VASP (mBJ) run on InAs under +1.2% strain finished: radiative coefficient B = 0.229 10⁻¹⁰ cm³/s, log10 of the direct hole Auger coefficient Cp = -27.81 cm⁶/s, height of the lowest X or L valley = 1.05 eV
r2SCAN+rVV10 run on Tl2MgS2 (Ibam), (110) surface (remark: perhaps lowered by a distortion) finished: surface energy = 0.33 J/m²
r2SCAN run on LaPd (Fm-3m, No. 225) finished: net magnetic moment = 0.00 μB per atom
r2SCAN+U run on Sr2CoFeO6 (I4/mmm) finished: largest atomic moment = 3.29 μB, magnetisation = 0.72 T, size of the spin polarisation at Fermi level = 64 % [experiment: SrFe0.5Co0.5O3 (alloy, Pm-3m): saturation moment per atom = 0.604 μB]